Simulation summary

Task: estimate the r2SCAN+rVV10 result for m-HfO$_{2}$.
Answer: volume 11.4 Å³/atom
Measurements on HfO2 (P21/c) find a volume of 11.53 Å³/atom (diffraction).

Q: What does PBE+D3 give for YB6 (Pm-3m)?
A: The elastic constant C33 is 478 GPa, the elastic constant C44 is 34.4 GPa and the elastic constant C66 is 34.4 GPa.